## gamma-InSe [R3m]
r²SCAN results
calculated maximum bandgap in the neighbourhood of the Fermi energy: 0.822 eV
calculated HOMO-LUMO energy gap ΔEHL: 0.822 eV
observed: band gap = 1.35 eV (at an unstated temperature, from exciton peaks in transmission)

## InCuSrS₃ [Cmcm]
SG4 results
calculated maximum bandgap in the neighbourhood of the Fermi energy: 0.628 eV
calculated HOMO-LUMO energy gap ΔEHL: 0.628 eV

## Ba2LaRuO6 [P-1], neutral Ba interstitial, 30-atom cell
HISS results
remark: not the ground state; doubtful: the run may have ended in a false, metastable or unconverged electronic or spin state
calculated maximum bandgap in the neighbourhood of the Fermi energy: 1.011 eV
calculated HOMO-LUMO energy gap ΔEHL: 0.000 eV
largest atomic spin magnetic moment: 1.649 μB

## Zn₃Hg₃Cd₂S₈ [P4̄], Mg replacing Zn (MgZn) (site 1 of 2), 1 in 6
HSE results
calculated maximum bandgap in the neighbourhood of the Fermi energy: 1.812 eV
calculated HOMO-LUMO energy gap ΔEHL: 1.812 eV